When NbNi2 (Cmcm, no. 63) is calculated with GGA-PBEsol, the bulk modulus B is 216 GPa.

When ZrRh2Pd (P4/mmm) is calculated with GGA-PBEsol, the atomic volume is 15.1 Å^3/atom.

When Ba2SrZr3O9 (P3m1, no. 156) is calculated with r²SCAN (remark: doubtful: it includes the strain energy of another functional's geometry), the enthalpy of formation is -3.58 eV atom⁻¹.

When Hf2TiMnAl3 (P6mm) (-2% uniaxial strain along [11-20]) is calculated with MACE-MPA-0 (machine-learned potential), the atomic volume is 17.0 Å^3/atom.

We ran r2SCAN+D3(BJ) on BiSeCl (Pmmn, no. 59) and found that its enthalpy of formation is -0.75 eV atom⁻¹.

When Al5P2SbAs2 (C2) is calculated with HSE12s+SOC, the theoretical E_gap is 1.83 eV.

When MgZr4Ag (P4/mmm) is calculated with GGA-PBEsol, the second-order elastic constant C33 is 100.0 GPa, the second-order elastic constant C44 is 48.27 GPa, the directionally averaged bare plasma frequency is 4.037 eV, the in-plane Drude plasma frequency is 4.101 eV, the c-axis Drude plasma frequency is 3.907 eV and the directionally averaged resistivity–mean free path product is 11.72 10⁻¹⁶ Ω m².

We ran GGA-PBEsol on PoGa2S4 (I4/m, no. 87) (+2.4% equibiaxial strain in (001)) and found that its atomic volume is 24.6 Å^3/atom.

When Mg4ScAg3 (Im-3m) is calculated with r²SCAN, the theoretical E_gap is 0.00 eV.

We ran PET-OMat-S (machine-learned potential) on TaAgAl2 (P4/mmm, no. 123) and found that its min. optical phonon freq. at Γ (imag. as negative) is 46.48 cm^-1.

When MgYAgAu (I4/mmm, no. 139) is calculated with GGA-PBEsol, the atomic volume is 20.1 Å^3/atom.

We ran r²SCAN on L12 TiIr3 (Pm-3m, no. 221) (remark: without LO-TO splitting) and found that its highest-frequency Γ mode without LO–TO splitting is 209 cm^-1.

When SrIr2As2 (I4/mmm) is calculated with rev-vdW-DF2, the bulk modulus B is 97 GPa.

As measured, Li2CO3 (C2/c) has an optical gap of 7.5 eV (roughly, between 7.1 and 7.6 eV by the onset's assumed shape, at 295 K, by reflection electron energy loss spectroscopy). We ran HSE on high-pressure hexagonal Li2CO3 and found that its theoretical E_gap is 5.82 eV.

When Al3BN2P2 (P-4m2, no. 115) (+2.4% equibiaxial strain in (001)) is calculated with HSE, the theoretical E_gap is 1.44 eV.

We ran GGA-PBEsol on HfZrSb (C2/c, no. 15) (remark: doubtful: differences from other cells or methods may come from unequal k-meshes, smearings or other settings) and found that its largest normal-mode wavenumber at the simulation cell's Brillouin-zone center is 253.1 cm^-1.

We ran HSE on PbS (P21/m, no. 11) (at p = 3 GPa) and found that its min. optical phonon freq. at Γ (imag. as negative) is 38.03 cm^-1.

We ran HSE on Ga5P4Sb (Imm2, no. 44) (+1% equibiaxial strain in (100)) and found that its min. optical phonon freq. at Γ (imag. as negative) is 64.94 cm^-1.

As measured, Ti3Ir (Pm-3n) has a = 5.012 Å (A15). We ran r²SCAN on A15 Ti3Ir (Pm-3n) and found that its density ρ is 8.944 g/cm3, its mean nearest-neighbor separation is 2.572 Å, its lattice parameter a is 4.996 Å and its mean bond length between the Ir site and its 12 nearest neighbours is 2.793 Å.

We ran rVV10 on Te2P2S (R-3m, no. 166) and found that its electron effective mass m* is 0.09 mₑ.

We ran GGA-PBEsol on YOBr (P4/nmm, no. 129) (remark: without LO-TO splitting) and found that its highest-frequency Γ mode without LO–TO splitting is 541 cm^-1.

We ran rVV10 on Ti2SSeTe2 (R3m) and found that its enthalpy of formation is -0.86 eV atom⁻¹.

We ran MACE-MPA-0 (machine-learned potential) on MgZn2Te3 (Cmc21, no. 36) and found that its atomic volume is 31.5 Å^3/atom.

When NiRu3Cu8 (P-3m1, no. 164) is calculated with BEEF-vdW, the enthalpy of formation is 0.14 eV atom⁻¹.